bytízite (Cu3SbSe3); r2SCAN+D4; unit-cell parameter a: 7.978 Å; lattice parameter b: 10.569 Å; lattice parameter c: 6.761 Å [experiment: a = 7.981, b = 10.604, c = 6.834 Å (powder, X-ray diffraction, on the paper's own axes)]
SrMg3SiN4 (space group I41/a); B3LYP; unit-cell parameter a: 11.592 Å; lattice parameter c: 13.561 Å [experiment: a = 11.495, c = 13.512 Å (293 K, diffraction)]
tetragonal Na3SbS4 (space group P-421c); r2SCANh; unit-cell parameter a: 7.126 Å; lattice parameter c: 7.338 Å [experiment: a = 7.165, c = 7.29 Å (diffraction)]
BiO(IO3) (space group Pca21); PBEsol; unit-cell parameter a: 5.596 Å; lattice parameter b: 11.028 Å; lattice parameter c: 5.685 Å [experiment: a = 5.658, b = 11.039, c = 5.748 Å (296 K, diffraction, on the paper's own axes)]
AgVO2(IO3)2 (space group Pccn); HSE06+D3; unit-cell parameter a: 10.540 Å; lattice parameter b: 17.633 Å; lattice parameter c: 14.018 Å
Li2TiGeO5 (space group P4/nmm); HSE06+D3; unit-cell parameter a: 6.564 Å; lattice parameter c: 4.331 Å [experiment: a = 6.611, c = 4.437 Å (X-ray powder diffraction)]
stage-1 rubidium graphite; BLYP; unit-cell parameter a: 4.985 Å; lattice parameter b: 8.638 Å; lattice parameter c: 23.983 Å [experiment: a = 4.94, c = 22.73 Å (KC8 type, on the paper's own axes)]
KAg2SbS4 (space group I-42m); r2SCAN; unit-cell parameter a: 6.857 Å; lattice parameter c: 8.640 Å [experiment: a = 6.886, c = 8.438 Å (diffraction)]